Computed values

- tetragonal YBa₂O₄ in I4/mmm: r2SCAN E_f -2.92 eV per atom
- monoclinic Mo₂P in P2₁/m: r2SCAN calculated density 8.29 g/cm3, ΔE vs. competing phases 13 meV per atom, D(E_F) 0.50 per eV per atom
- cubic Bi₃In₄ in I4̄3d, (111) surface plane: r²SCAN+rVV10 surface energy σ 0.53 J/m2
- orthorhombic TcMoSc₅C₇ in Amm2: r2SCAN elastic shear modulus 85 GPa, elastic modulus 218 GPa
- orthorhombic V₂O₅ in Pnma: r²SCAN+U+rVV10 volume per atom 12.2 Å³/atom; vs lab value: V2O5 (Pmmn): volume 12.80 Å³/atom (292 K, diffraction)
- triclinic Al₆Au₅HgMg₁₁LiO₂₄ in P1̄: r²SCAN+rVV10 calculated density 6.78 g/cm3
- rhombohedral VBi₂LiO₆ in R3: r2SCAN elastic shear modulus 25 GPa, elastic modulus 65 GPa
- MoTeSe in Pnma: HSE06, on the structure from r²SCAN+rVV10, of the electrons alone, at long wavelengths Δn (HSE06) 1.501, n_HSE06 3.645
- Al2VO5 in C2/c: r2SCAN calculated density 4.19 g/cm3, ΔE vs. competing phases 42 meV per atom, cohesive energy per atom 6.26 eV per atom
- triclinic ordered Zr₀.₅Ti₀.₅Ta₂O₄N₂ in P1̄: r²SCANh E_f -2.61 eV per atom
- orthorhombic BeSiP₂ in Pna2₁: r2SCAN volume per atom 16.7 Å³/atom
- monoclinic YBe₂B₂O₇H in C2: r²SCAN+rVV10 elastic shear modulus 53 GPa, elastic modulus 135 GPa
- Y2RhAg in Fm-3m, (331) surface: PBEsol vacuum work function 3.27 eV
- monoclinic ordered ZnZr₀.₂₅Ti₀.₇₅N₂ in Cm: r²SCANh calculated density 5.73 g/cm3
- rhombohedral MgCs₄Sb₂ in R3̄m: r²SCAN+rVV10 elastic shear modulus 4 GPa, elastic modulus 10 GPa
- rhombohedral Y₂AsBr₂ in R3̄m, gap: HSE06, wavelength: 193, period: 100, width: 27, height: 150: Meep, on r²SCAN ER of the wire-grid polarizer (WGP) at 193 nm 41.7 dB, transmittance of the wire-grid polariser at a wavelength of 193 nm 34 %
- cubic AlLiC in F4̄3m, carriers: electrons: PBEsol, with HSE06's band energies electron mobility μ_e along the most favorable axis, from full electron–phonon matrix elements 1100 cm²/(V s), product of the electron mobility and the 3/2 power of the relative DOS effective mass 500 cm²/(V s), electron transport relaxation time τ_e 170 fs, magnitude of the thermoelectric power α for electron doping of 10¹⁸ cm⁻³ within that model 380 uV/K, acoustic phonon contribution to electron resistivity (to the nearest 5%) 35 %, n-type density-of-states effective mass from HSE06 bands 0.59 m_e
- tetragonal ZnBi₂O₄ in P4₂/mbc: r²SCANh volume per atom 16.1 Å³/atom
- trigonal Cd₄Mg₂YNaTe₈ in P3̄m1: r²SCAN+rVV10 calculated density 5.03 g/cm3, ΔE vs. competing phases 23 meV per atom, cohesive energy per atom 3.04 eV per atom
- CaDy14SnS24 in R3: r2SCAN calculated density 5.31 g/cm3
- rhombohedral PtTe₂ in R3̄m: r²SCAN+rVV10 E_f -0.40 eV per atom; vs lab value: PtTe2 (P-3m1): formation enthalpy -81 kJ/mol (powder, 298.15 K, calorimetry)
- hexagonal Os₂Th in P6₃/mmc: r2SCAN volume per atom 19.0 Å³/atom; vs lab value: Os2Th (Fd-3m): volume 19.04 Å³/atom (diffraction)
- tetragonal Be₂GeS₄ in I4̄, (110) surface plane: r2SCAN surface energy σ 0.71 J/m2
- orthorhombic VAcO₄ in Pnma: r2SCAN volume per atom 14.3 Å³/atom